CaZn<sub>15</sub>Ta<sub>8</sub>N<sub>24</sub> [P1] | r2SCANh | atomic volume 12.8 Å^3/atom
Er<sub>2</sub>CuGe<sub>6</sub> [Amm2] | r2SCAN meta-GGA | atomic volume 19.0 Å^3/atom
Ba3SrRu2O9 [C2/c] | r2SCAN meta-GGA | atomic volume 15.6 Å^3/atom
Sr<sub>4</sub>SnO<sub>6</sub> [R-3c] | r2SCAN meta-GGA | atomic volume 15.5 Å^3/atom
Ba<sub>7</sub>W<sub>4</sub>O<sub>19</sub> [C2/m] | r2SCAN meta-GGA | atomic volume 14.9 Å^3/atom
Nd<sub>2</sub>RhGe<sub>3</sub> [Pmm2] | r2SCAN+rVV10 | atomic volume 21.7 Å^3/atom
LaV3O9 [P21/m] | HSE06 hybrid DFT | atomic volume 13.4 Å^3/atom
Ca3Pd4As4 [Immm] | r2SCAN meta-GGA | atomic volume 20.1 Å^3/atom
Ba<sub>4</sub>Ga<sub>6</sub>O<sub>13</sub> [Iba2] | HSEsol | atomic volume 15.1 Å^3/atom
W<sub>2</sub>Mo<sub>5</sub> [R-3m] | r2SCAN meta-GGA | atomic volume 15.7 Å^3/atom
cubic CoO [Fm-3m] | r2SCANh | atomic volume 9.5 Å^3/atom; vs measured: volume 9.68 Å³/atom (diffraction)
SrSnO<sub>2</sub> [Pmmn] | rev-vdW-DF2 | atomic volume 20.9 Å^3/atom
CaLaFeWO<sub>6</sub> [P2<sub>1</sub>] | r2SCAN+U | atomic volume 12.5 Å^3/atom
VNi<sub>2</sub>Ir [P4/mmm] | r2SCAN meta-GGA | atomic volume 11.9 Å^3/atom
SiTe<sub>3</sub> [P2<sub>1</sub>/c] | r2SCAN meta-GGA | atomic volume 40.8 Å^3/atom
hexagonal Laves phase YRu<sub>2</sub> | r2SCAN+rVV10 | atomic volume 17.4 Å^3/atom
MgHgO<sub>2</sub> [R-3m] | HSE06 hybrid DFT | atomic volume 13.4 Å^3/atom
AgAlP<sub>2</sub>S<sub>6</sub> [C2] | r2SCAN+D4 | atomic volume 20.4 Å^3/atom
Hf24GeSi7O64 [P-42m] | r2SCAN meta-GGA | atomic volume 10.6 Å^3/atom
Pb<sub>2</sub>Cu<sub>4</sub>CdZnS<sub>8</sub> [P-42m] | r2SCAN meta-GGA | atomic volume 21.4 Å^3/atom
ScCu2Zn9 [I41/amd] | r2SCAN meta-GGA | atomic volume 14.3 Å^3/atom
KHf<sub>2</sub>Te<sub>6</sub> [Amm2] | r2SCAN+rVV10 | atomic volume 31.0 Å^3/atom
Ca3PdGe3 [C2/m] | r2SCAN+rVV10 | atomic volume 22.3 Å^3/atom
V16Se15Br [Cm] | r2SCAN meta-GGA | atomic volume 18.6 Å^3/atom
Ba<sub>3</sub>Ta<sub>2</sub>O<sub>7</sub> [I4/mmm] | r2SCAN+rVV10 | atomic volume 14.9 Å^3/atom
Al<sub>2</sub>GeTe [I-42d] | r2SCAN meta-GGA | atomic volume 26.8 Å^3/atom
Ti<sub>16</sub>Fe<sub>15</sub>Bi [Fm-3m] | r2SCAN meta-GGA | atomic volume 14.1 Å^3/atom
MgGaAlO<sub>4</sub> [P4<sub>1</sub>22] | r2SCAN meta-GGA | atomic volume 9.6 Å^3/atom
Ti<sub>2</sub>P<sub>5</sub>O<sub>16</sub> [P2/c] | r2SCAN meta-GGA | atomic volume 14.4 Å^3/atom
La2SiP [Cmcm] | HSE06 hybrid DFT | atomic volume 27.0 Å^3/atom
Bi<sub>2</sub>WO<sub>6</sub> [Aea2] | r2SCAN+rVV10 | atomic volume 13.6 Å^3/atom; vs measured: Bi2WO6 (Pca21): volume 13.53 Å³/atom (296 K, diffraction)
LaNiBi<sub>2</sub> [P4/nmm] | r2SCAN meta-GGA | atomic volume 26.3 Å^3/atom